Calculated properties

SevenNet-0 (machine-learned potential) predicts that B2NP [R3m] (+2% biaxial strain in the (0001) plane) (remark: without LO-TO splitting) has a highest Γ-point phonon frequency of 912 cm-1.
DFT-LDA gives monoclinic Mo6C5 [#12] a DOS within ~0.4 eV of E_F of 0.455 states/eV per atom.
BLYP gives hexagonal TiCu [#187] (remark: doubtful: it includes the strain energy of another functional's geometry) a ΔH_f of 0.09 eV atom⁻¹. As measured, TiCu (P4/nmm) has a formation enthalpy of -22.2 kJ/mol (powder, calorimetry).
GLLB-SC gives cubic ordered Mg0.75Cd0.25O [#221] an electron effective mass m* of 0.32 m0.
DFT-LDA predicts that orthorhombic PtCoSi2 [#26] (+2.4% uniaxial strain along [100]) has a DOS within ~0.2 eV of E_F of 0.196 states/eV per atom, an energy difference ΔE with respect to the unstrained lattice of 3.054 meV per atom and a uniaxial stress (tension positive) of 3.693 GPa.
SCAN predicts that monoclinic HfO2 has an electron effective mass m* of 1.30 m0.
MACE-MPA-0 (machine-learned potential) gives orthorhombic BaPb [#63] (-0.8% biaxial strain in the (001) plane) a volume of 42.1 Å³ per atom.
PBE0@PBE gives rock salt ZnO [#225] (+2% uniaxial strain along [110]) a calculated band gap E_g of 3.31 eV. In experiments on unstrained ZnO (phase not stated), the band gap is 3.37 eV (intrinsic ZnO).
SevenNet-0+D3(BJ) (machine-learned potential) predicts that monoclinic MgNb2O6 [#14] (remark: without LO-TO splitting) has a highest Γ-point phonon frequency of 848 cm-1. Measurements on MgNb2O6 (Pbcn) find a highest zone-centre phonon of 906.8 cm⁻¹ (powder, doped, Raman).
GGA-PBEsol gives rhombohedral InGa4As2Sb3 [#160] (remark: doubtful) a DOS within ~0.2 eV of E_F of 0.026 states/eV per atom.
GGA-PBEsol gives rock salt ScN [#225] (-2.25% biaxial strain in the (001) plane) a lowest q = 0 optical phonon frequency ν_opt (minus sign if imaginary) of 250.4 cm-1.
HSE06 hybrid DFT gives tetragonal TiBrCl [#129] a magnetization M of 0.67 Bohr magnetons per atom.
GGA-PBE gives orthorhombic MnNi3GaSi [#51] a ΔH_f of -0.36 eV atom⁻¹.
r2SCAN meta-GGA gives Cu3Au-type ScIr3 a volume of 15.1 Å³ per atom.
HSE06+SOC gives TiGe [F-43m] a calculated band gap E_g of 0.62 eV.
r2SCAN+D3(BJ) gives trigonal InGa3Se3S [#156] an electron effective mass m* of 0.14 m0.